Calculated properties

vdW-DF2 predicts that the MnSiSb₂ (112̄0) surface in P3m1, No. 156 (4.0 Å slab) has an E_vac − EF of 4.73 eV.
DFT-LDA gives the (10-11) surface of hcp Cd in P63/mmc (14.3 Å film) (remark: doubtful: the cells may differ in a second way, such as a distortion that only some of them made, so their differences needn't come from the stated change) an E_vac − EF of 4.16 eV. Experiment gives Cd (P63/mmc) a work function of 4.12 eV.
DFT (PBE) gives the ω-titanium (112̄0) surface (6.9 Å slab) an E_vac − EF of 4.33 eV. Measurements on Ti (P63/mmc) find a work function of 4.33 eV.
DFT (PBE) gives the hafnium phosphide (001) surface in Fm3̄m, No. 225 (7.9 Å slab) an E_vac − EF of 3.65 eV.
DFT-LDA predicts that the dinickel boride (100) surface in I4/mcm, No. 140 (7.4 Å slab) has an E_vac − EF of 4.54 eV.
DFT (PBE) predicts that the beryllium (112̄0) surface in P6₃/mmc, No. 194 (3.4 Å slab) has an E_vac − EF of 4.50 eV. Measurements on Be (P63/mmc) find a work function of 4.98 eV (thermionic).
DFT (PBEsol) gives the B2 cobalt aluminide (110) surface in Pm3̄m, No. 221 (8.0 Å slab) an E_vac − EF of 4.95 eV.
DFT (PBE) gives a (100) thin film of NbMo (with a thickness of about 8 Å) an E_vac − EF of 3.73 eV.
DFT-LDA predicts that the NiCuAl (100) surface in Imm2, No. 44 (6.8 Å slab) has an E_vac − EF of 4.24 eV.
DFT (PBEsol) gives the Hf₂Zr₂CN₃ (112̄0) surface in P3̄m1, No. 164 (6.3 Å slab) an E_vac − EF of 3.71 eV.
DFT (PBE) gives the MnP-type nickel monosilicide (001) surface (8.3 Å slab) an E_vac − EF of 4.43 eV. When NiSi (Pnma) is measured, the work function is 4.82 eV.
r2SCAN meta-GGA gives the Zr₃C₂N (101̄0) surface in P3̄1m, No. 162 (14.6 Å slab) an E_vac − EF of 3.35 eV.
WC predicts that the α-bismuth (112̄0) surface (11.5 Å slab) has an E_vac − EF of 4.14 eV. When Bi (rhombohedral, R-3m) is measured, the work function is 4.34 eV.
DFT (PBEsol) predicts that the IrPtGe₂ (100) surface in Pmn2₁, No. 31 (7.4 Å slab) has an E_vac − EF of 4.81 eV.
DFT (PBE) gives the Ti₂HfCN₂ (001) surface in Immm, No. 71 (13.9 Å slab) an E_vac − EF of 3.21 eV.
r2SCAN meta-GGA gives substitutional S on the Cl site in a sheet of yttrium monochloride (25% S-doped) (remark: doubtful) an E_vac − EF of 3.79 eV.
DFT (PBE) predicts that the CrFeNiCu (110) surface in P4mm, No. 99 (5.2 Å slab) (remark: doubtful) has an E_vac − EF of 4.47 eV.
DFT (PBEsol) gives the ruthenium dioxide (110) surface in I4₁/amd, No. 141 (6.7 Å slab) an E_vac − EF of 4.74 eV. When RuO2 (P42/mnm) is measured, the work function is 5.1 eV.
DFT (PBE) predicts that the (110) surface of MnNiAs in F-43m (8.0 Å film) has an E_vac − EF of 4.32 eV.
DFT-LDA gives the PbSnSb₂ (112̄0) surface in R3m, No. 160 (8.3 Å slab) an E_vac − EF of 4.10 eV.
DFT (PBEsol) gives the (0001) surface of Li3Ga2 in R-3m (13.8 Å film) an E_vac − EF of 4.38 eV.
DFT (PBE) gives the Co₂HfSi₂ (100) surface in I4/mmm, No. 139 (7.5 Å slab) an E_vac − EF of 4.58 eV.
r2SCAN meta-GGA gives the Si₅CGe₄ (112̄0) surface in R3m, No. 160 (7.5 Å slab) an E_vac − EF of 4.97 eV.
DFT-LDA predicts that the CoNiSi₄ (101) surface in P4/mmm, No. 123 (6.2 Å slab) has an E_vac − EF of 5.12 eV.